ordered Ti0.5Zr0.5O2 (#11) by DFT-LDA => volume per atom 10.4 Å³ per atom
GaInSe3, sheet by hybrid DFT (HSE06) => calculated lowest direct bandgap 0.863 eV
ordered MgS0.5Se0.5 (#123) by HSE06@PBE => calculated E_g 3.14 eV
fluorite-type CoSi2 (Fm-3m) by DFT (PBE) => volume per atom 12.8 Å³ per atom; vs observed: volume 12.87 Å³/atom (diffraction)
YScInN3 (P-3m1), P-3m1 order with 0% unlike pairs by DFT (PBEsol) => mass density 6.371 g/cm^3, mean NN distance 2.315 Å, cell length a 3.318 Å, lattice parameter c 15.89 Å
VAl3N (#221) by DFT (PBE) (remark: doubtful) => net spin moment 0.20 μB/atom
NbW2 (#139), -1.6% biaxial strain in the (001) plane by DFT (PBE) => cell length a 3.164 Å, lattice parameter c 9.822 Å, mass density 15.56 g/cm^3, mean NN distance 2.752 Å, min. W–1NN distance 2.731 Å, maximum distance from W to its first-shell neighbors 2.793 Å
HgZnGaSb2 (#10) by DFT (PBEsol) => DOS within ~0.2 eV of E_F 0.423 states/eV per atom
ordered Sn0.5Ge3.5Pb3 (#5) by DFT (r2SCAN) (remark: doubtful: it includes the strain energy of another functional's geometry) => heat of formation 0.20 eV per atom
TaMo3S6Se2 (#6), +1% biaxial strain in the (001) plane by GFN1-xTB (tight binding) => calculated E_g 0.00 eV
Ta2O5 (#65), -3.6% biaxial strain in the (001) plane, other dimensions held by DFT-LDA => strain energy E_s 78.71 meV atom⁻¹, direction-averaged in-plane stress σ_ip (positive for tension) -28.86 GPa
GaGe2SbSe5 (#156) by HSEsol => calculated lowest direct bandgap 0.565 eV
rutile-type ZrO2 (P42/mnm) by PET-OMat-S (machine-learned potential) => elastic modulus C44 91.20 GPa, Poisson's ratio (Voigt–Reuss–Hill average) 0.308; vs observed: ZrO2 (monoclinic, P21/c): Poisson's ratio 0.3 (ceramic)
TiTaC2 (#59), +2.4% uniaxial strain along [100], other dimensions held by DFT (PBEsol) => DOS within ~0.2 eV of E_F 0.301 states/eV per atom, strain energy E_s 10.87 meV atom⁻¹, applied uniaxial stress (σ > 0 for tension) 13.37 GPa
TiCu (#187), -2.4% biaxial strain in the (0001) plane, other dimensions held by DFT (PBEsol) (remark: doubtful) => strain energy E_s 15.94 meV atom⁻¹
CaZrIr6Si4 (#191), at 6 GPa by DFT (PBE) => cell length a 5.443 Å, lattice parameter c 7.368 Å, mass density 12.27 g/cm^3, mean NN distance 2.530 Å, min. Si–1NN distance 2.399 Å, maximum distance from Si to its first-shell neighbors 2.443 Å
Al3P2As (#20) by PET-MAD-S 1.6 (machine-learned potential) => heat of formation -0.69 eV per atom
ZrC (#225), on the lattice of TaC by PET-OMAD-S (machine-learned potential) (remark: without LO-TO splitting) => highest phonon wavenumber at q = 0 (without LO–TO splitting) 564 cm-1
ordered Sn0.25Si0.25Ge0.5 (#156), -2.4% uniaxial strain along [11-20] by DFT (r2SCAN) => volume per atom 24.6 Å³ per atom
Ge2SSe, sheet, +2% biaxial strain in its plane by DFT (PBEsol) => conduction band minimum below the vacuum level 3.51 eV
FeTaO2Se2 (#10), +0.75% uniaxial strain along [001] by DFT (PBEsol) => volume per atom 15.7 Å³ per atom
CsNiCrF6 (#74) by DFT (r2SCAN) => net spin moment 0.00 μB/atom
Rb2FCl (#123) by DFT (PBEsol) (remark: doubtful) => hole effective mass m_h* harmonically averaged over directions 4.177 m_0
B2 TiPt (#221) by BLYP => DOS within ~0.2 eV of E_F 1.573 states/eV per atom, mean Fermi velocity ⟨v_F⟩ 3.561 10⁵ m/s